Crystal; Symmetry; System; Functional; Remark; Result; experiment
rhombohedral Mo2WB6; R-3m, rhombohedral; -; PET-OMat-S (machine-learned potential); -; lowest zone-centre optic mode frequency (negative when imaginary) 98.25 cm⁻¹; -
monoclinic NaLiCa2AsP; Pm, monoclinic; SL with (m, n) = (2, 2); r2SCAN; doubtful; conduction-band effective mass 0.63 m0; -
trigonal SnGe; P-3m1, trigonal; under 2 GPa; r2SCAN; -; "a-axis lattice constant 4.253 Å; cell parameter along the c axis 7.144 Å; theoretical density 5.678 g/cm3; ⟨dNN⟩ 2.592 Å; minimum first-shell coordination distance d_min of Sn 2.628 Å; distance from tin to the furthest atom in its first coordination sphere 2.723 Å"; -
orthorhombic InGa3As4; Pmm2, orthorhombic; +1% (010) biaxial strain; LDA; -; "elastic strain energy 2.100 meV per atom; mean in-plane stress (negative in compression) 1.370 GPa"; -
monoclinic Hf2ScCu3Al6; C2/m, monoclinic; -; PBEsol; -; E_f -0.38 eV per atom; -
orthorhombic Ba2Sc2Ag2Te5Se; Amm2, orthorhombic; -; r2SCAN; -; average distance between Te and its 3 nearest neighbours 2.909 Å; -
Eu2Cu2SiGe; P-6m2; -; HSE06; doubtful: it relaxed to a cell whose proportions differ from the given one's by over 8%; net magnetization 2.31 μB/atom; -
Cd2Be2S3Se; Amm2; -; r2SCAN; -; conduction-band effective mass 0.24 m0; -
B31 NiSi; -; +1% (100) biaxial strain; PET-OMAD-S (machine-learned potential); -; lowest zone-centre optic mode frequency (negative when imaginary) 145.6 cm⁻¹; -
rhombohedral AuCoO2; R-3m, rhombohedral; -; r2SCAN; without LO-TO splitting; maximum zone-center phonon frequency (no LO-TO splitting) 663 cm⁻¹; -
triclinic CdAlGaSe3Te; P1, triclinic; -1.5% (100) biaxial strain; PBEsol; -; "elastic strain energy 2.674 meV per atom; mean in-plane stress (negative in compression) -1.073 GPa"; -
tetragonal GeS2; I-42d, tetragonal; [110] axis strained uniaxially by +1.2%; MACE-MPA-0 (machine-learned potential); -; atomic volume 25.5 Å³/atom; unstrained GeS2 (I-42d): volume 22.88 Å³/atom (diffraction)